Calculated properties

Compound & Symmetry & Case & lab value & Functional & Remark & Result \\
\hline
Cd$_{3}$SeTe$_{2}$ & C2 & - & - & DFT-PBEsol & - & electronic DOS in a window of about ±0.2 eV centered on the Fermi energy 0.020 states/eV per atom \\
ordered PbHf$_{0.5}$Ti$_{0.5}$O$_{3}$ & Pmm2 & - & - & PBE+U & - & computed E$_{g}$ (direct) 2.769 eV \\
Co2PdPtNi2 & P3m1 & -1.6% uniaxial strain along [0001] & - & DFT-PBEsol & - & lattice parameter a 2.617 Å; lattice parameter c 12.22 Å; theoretical density 12.30 g/cm³; mean nearest-neighbour distance 2.464 Å; shortest center-to-vertex distance in the Pt coordination polyhedron 2.613 Å; longest Pt–neighbour distance in the first coordination sphere 2.627 Å \\
Ti$_{3}$Co$_{5}$ & Im$\bar{3}$m & - & - & PW91 & doubtful: it includes the strain energy of another functional's geometry & ΔH$_{f}$ -0.25 eV atom⁻¹ \\
ZnIn$_{2}$SnO$_{6}$ & P$\bar{6}$m2 & under 4.5 GPa pressure & - & DFT-PBE & - & computed band-gap energy 0.00 eV \\
TaSbO5 & P1 & P1 order with 33% unlike pairs & - & DFT-PBEsol & - & ΔH$_{f}$ -2.07 eV atom⁻¹ \\
ordered Mg$_{0.25}$Zn$_{0.75}$O & P3m1 & - & Mg0.25Zn0.75O (alloy, wurtzite, P63mc): band gap 3.8 eV (film, 300 K, optical absorption) & GW (G₀W₀@PBEsol) & - & computed band-gap energy 2.38 eV \\
Ag$_{5}$SnPbO$_{6}$ & P312 & under uniaxial strain of -2.25% in the [11$\bar{2}$0] direction, other dimensions fixed & - & DFT-r2SCAN & - & electronic DOS in a window of about ±0.4 eV centered on the Fermi energy 0.117 states/eV per atom \\
GaAlO$_{3}$ & Cm & +2.4% shear deformation between [001] and [010] & GaAlO3 (alloy, R-3c): band gap 6.45 eV (film, XPS energy-loss onset) & DFT-PBE & - & computed E$_{g}$ (direct) 3.071 eV \\
zinc-blende GaAs & F-43m & +3% uniaxial strain along [110] & - & PBE+D3(BJ) & - & elastic strain energy 6.607 meV atom⁻¹; uniaxial stress (+ tensile, − compressive) 3.033 GPa \\
WRe$_{3}$Se$_{2}$Te$_{6}$ & P3m1 & - & - & optB88-vdW & doubtful: it includes the strain energy of another functional's geometry & ΔH$_{f}$ 0.15 eV atom⁻¹ \\
PdAu$_{7}$ & Cmmm & - & - & PET-OMAD-S (machine-learned potential) & - & V/N 16.6 A^3/atom \\
rhombohedral barium titanium oxide & - & - & BaTiO3 (tetragonal, P4mm): band gap 3.3 eV & DFT (LDA) & - & computed band-gap energy 2.54 eV \\
ordered Ba$_{0.5}$Ca$_{0.5}$VO$_{3}$ & Cmcm & - & - & PBE+U & - & lattice parameter a 7.782 Å; unit cell dimension b 7.931 Å; lattice parameter c 7.805 Å \\
V$_{2}$Ni & Fm$\bar{3}$m & - & - & PET-OMat-S (machine-learned potential) & - & ΔH$_{f}$ 0.45 eV atom⁻¹ \\
hexagonal diamond (carbon) & - & - & volume 5.66 Å³/atom (diffraction) & GFN1-xTB (tight binding) & - & V/N 5.6 A^3/atom \\
CoCuAl & Pm & - & - & EAM (force field) & without LO-TO splitting & highest Γ-point phonon frequency 371 cm⁻¹ \\
stannite copper manganese tin sulfide & I$\bar{4}$2m & (001) in-plane biaxial strain of +1.5%, no out-of-plane cell relaxation & unstrained Cu2MnSnS4 (I-42m): saturation moment per atom 0.5875 μB (in a saturating field, 1.4 K, vibrating-sample magnetometry) & DFT-PBEsol & - & magnetic moment per atom 0.60 Bohr magnetons per atom \\
Hf$_{3}$Ti$_{4}$N$_{7}$ & R$\bar{3}$m & under 16 GPa pressure & - & SCAN & - & computed band-gap energy 0.00 eV \\
ordered Hf$_{0.75}$Zr$_{0.25}$N & Cmmm & under 6 GPa pressure & - & DFT-PBE & - & electronic DOS in a window of about ±0.2 eV centered on the Fermi energy 0.318 states/eV per atom \\
Hf4S7Se & R3m & - & - & HSE03 & - & computed E$_{g}$ (direct) 1.099 eV \\
MoW$_{5}$ & Cmmm & - & - & SevenNet-l3i5 (machine-learned potential) & - & ΔH$_{f}$ -0.02 eV atom⁻¹ \\
InGa2Bi3 & I-4m2 & +3% biaxial strain in the (001) plane & - & DFT-r2SCAN & - & electronic DOS in a window of about ±0.2 eV centered on the Fermi energy 0.106 states/eV per atom \\
LiAsF6 & R-3 & -2% uniaxial strain along [11-20] & - & DFT (LDA) & - & elastic strain energy 0.770 meV atom⁻¹; uniaxial stress (+ tensile, − compressive) -1.203 GPa \\
hafnium diselenide & - & sheet & - & DFT-PBE & - & CBM depth below vacuum 4.94 eV \\
cubic perovskite calcium titanium oxide & - & - & a = 3.81 Å (perovskite (E2_1), indexed as cubic perovskite type); CaTiO3 (orthorhombic perovskite, Pnma): density 4.03 g/cm³ & DFT-PBEsol & - & theoretical density 3.973 g/cm³; mean nearest-neighbour distance 2.081 Å; lattice parameter a 3.844 Å; average distance from the Ti site to its 6 nearest neighbors 1.922 Å \\
PbSbS$_{2}$Br & C2/m & +2% uniaxial deformation along [100] & - & HSE06@PBE & - & computed band-gap energy 1.99 eV \\
ordered ZnSn$_{0.5}$Ge$_{0.5}$O$_{3}$ & R3 & - & - & SevenNet-0 (machine-learned potential) & - & elastic constant C$_{44}$ 68.64 GPa; polycrystalline Poisson's ratio ν (Hill average) 0.320; longitudinal sound velocity v$_{l}$ (polycrystalline) 6.644 km/s; isotropic aggregate V$_{S}$ 3.417 km/s; Debye characteristic temperature from elastic data 515.0 K \\
CuTlAsCl & P3m1 & under 2 GPa pressure & - & rev-vdW-DF2 & - & lattice parameter a 4.010 Å; lattice parameter c 7.244 Å; theoretical density 6.228 g/cm³; mean nearest-neighbour distance 2.503 Å; average distance from the Cu site to its 3 nearest neighbors 2.319 Å \\
RuCoSn$_{8}$ & I$\bar{4}$c2 & - & - & DFT-PBEsol & - & ΔH$_{f}$ -0.11 eV atom⁻¹ \\
BAlAsSb & R3m & - & - & PET-OMat-S (machine-learned potential) & - & V/N 21.2 A^3/atom \\
8H-ZnS & P63mc & -3% biaxial strain in the (0001) plane, other dimensions held & unstrained ZnS (phase not stated): hole mass 0.57 m_e (weighted average) & DFT-PBE & - & hole conductivity effective mass (directional harmonic mean) 0.433 m_0; elastic strain energy 22.23 meV atom⁻¹; half-trace of the in-plane stress tensor (compression negative) -5.849 GPa \\